| Formula | Space group | Case | Method | Theoretical band gap [eV] | measured |
|---|---|---|---|---|---|
| Cu2MgTiSTe3 | Cm, monoclinic | - | HSE06 | 1.2 | - |
| Hf3TaSe4Te4 | Cm, monoclinic | - | rev-vdW-DF2 | 0.0 | - |
| MgTaRuIr | F-43m | (110) surface, 11.0 Å film | HISS | 0.0 | - |
| Ni5Ge | - | (100)-oriented slab, with a thickness of about 11 Å | LDA | 0.0 | - |
| Nb5Ga3 | I4/mcm, tetragonal | - | r2SCAN+SOC | 0.0 | band gap 0 eV (tetragonal, a metal, no gap) |
| Hf2ZrC2N (11-20) surface | P3m1, trigonal | 9.8 Å thin film | r2SCAN+SOC | 0.0 | - |
| TaMn2S6 | C2/m, monoclinic | - | LDA | 0.0 | - |
| RbAgC2 (110) surface | P4/mmm, tetragonal | 9.5 Å thin film | HISS | 3.9 | - |
| CaAgAuGeS2Se2 | C2, monoclinic | - | PBEsol0 | 2.4 | - |
| Be2SnSiSb4 | I-4 | - | MS1 | 0.3 | - |
| La3RhZn3SnGe | P-6, hexagonal | - | r2SCAN | 0.0 | - |
| TiSi | C2/c, monoclinic | - | OFR2 | 0.0 | TiSi (Pnma): band gap 0 eV (metallic, no gap) |
| LaBiO3 (10-11) surface | R-3, rhombohedral | 10.2 Å thin film | MS0 | 2.9 | - |
| Co3IrPt4Si4 | I-42m, tetragonal | - | r2SCAN | 0.0 | - |
| La3AgO6 | P2/m | - | HSE06 | 2.4 | - |
| CdHg4SSe4 | I-4m2 | (100) surface, 4.3 Å film | HSE06 | 2.0 | - |
| BaAgCuSb2 (100) surface | P4/nmm, tetragonal | 4.7 Å thin film | r2SCAN | 0.0 | - |
| Ag2HgGeSe2Te2 | C2, monoclinic | - | HSE06 | 0.7 | - |
| Zr2Co2Au | P4/mbm | (100) surface, 3.4 Å film | HSE03 | 0.0 | - |
| VNiGa (10-10) surface | P63/mmc, hexagonal | 10.7 Å thin film | HSE03 | 0.0 | - |
| TiSnS3Se (110) surface | Imm2, orthorhombic | 15.1 Å thin film | r2SCAN | 0.7 | - |
| PtTe2 | P63mc, hexagonal | nanosheet, layer count 3 | rVV10 | 0.0 | PtTe2 (layered 1T, P-3m1): band gap 0.5 eV (monolayer, scanning tunneling spectroscopy) |
| Ga5NPAs3 (100) surface | Imm2, orthorhombic | 7.6 Å thin film | HISS | 1.2 | - |
| PtAg (010) surface | Pmmn, orthorhombic | 7.1 Å thin film | HSEsol+SOC | 0.0 | - |